Compound, Symmetry, System, Functional, Remark, Volume [Å³ per atom], experiment
FeCo, R-3m, -, DFT (PBEsol), -, 10.7, FeCo (Pm-3m): volume = 11.66 Å³/atom (diffraction)
C11H7AuIN, "P-1, triclinic", at 2 GPa, rVV10, doubtful: the cell isn't fully relaxed, 11.4, "C11H7AuIN (P-1) at ambient pressure: volume = 13.35 Å³/atom (296 K, diffraction)"
WSn2, "Fddd, orthorhombic", -, SG4, -, 20.5, -
MgVBr6, "R-3, rhombohedral", under biaxial strain of +1.5% in the (0001) plane, DFT (PBEsol), -, 25.8, -
VPt3, "P63/mmc, hexagonal", ferromagnetic (0001) sheets with alternating magnetization, hybrid DFT (HSE06), -, 14.7, VPt3 (Pm-3m): volume = 14.49 Å³/atom (diffraction)
magnesium difluoride, "Cmce, orthorhombic", -, PET-MAD-S 1.6+D3(BJ) (machine-learned potential), -, 11.7, MgF2 (P42/mnm): volume = 10.88 Å³/atom (diffraction)
YNiSi, "I41md, tetragonal", -, HISS, -, 17.9, -
RbCrVCl6, "P-31c, trigonal", under biaxial strain of +1% in the (0001) plane, hybrid DFT (HSE06), -, 28.9, -
As2SSe2, "C2/m, monoclinic", at 0.5 GPa, r²SCAN+rVV10, -, 23.1, -
Ta2Re, "I4/mmm, tetragonal", -, hybrid DFT (HSE06), -, 16.7, -
CaYB2S6, "R-3, rhombohedral", -, OFR2, -, 22.2, -
TiIrO4, "Cmmm, orthorhombic", -, SevenNet-l3i5 (machine-learned potential), -, 10.9, -
WC-type MoN, P-6m2, -, DFT (LDA), -, 9.7, MoN (P63mc): volume = 10.01 Å³/atom (diffraction)
Ti2Ni4CdGa, "P4/mmm, tetragonal", -, DFT (r2SCAN), -, 13.2, -
MgTlO6I, "P312, trigonal", -, DFT (r2SCAN), -, 12.1, -
Au2Cu2O3, "I41/amd, tetragonal", -, MACE-MPA-0 (machine-learned potential), -, 13.6, -
Zr3TiSe, "Pm-3m, cubic", -, MACE-MPA-0 (machine-learned potential), -, 24.9, -
Hf3WCo2Ge3, Amm2, -, HSE12s+SOC, -, 16.2, -
GdYP2, "R-3m, rhombohedral", under biaxial strain of -1.2% in the (0001) plane, PET-OMat-S (machine-learned potential), -, 22.9, -
Sr4PSbICl, "P-1, triclinic", P2/m-type ordering, SevenNet-l3i5+D3(BJ) (machine-learned potential), -, 33.9, -
TaGe2, Pnma, -, PET-OMAD-S (machine-learned potential), -, 16.6, TaGe2 (P6222): volume = 15.79 Å³/atom (diffraction)
B7N3As2Sb2, R3m, -, PET-MAD-S 1.6 (machine-learned potential), -, 11.7, -
Ti2Pt3, "Cmcm, orthorhombic", -, DFT (r2SCAN), -, 15.6, -
Cu2NiSn, "R3m, rhombohedral", at 5 GPa, DFT (r2SCAN), -, 13.1, Cu2NiSn (Fm-3m) at ambient pressure: volume = 13.26 Å³/atom (diffraction)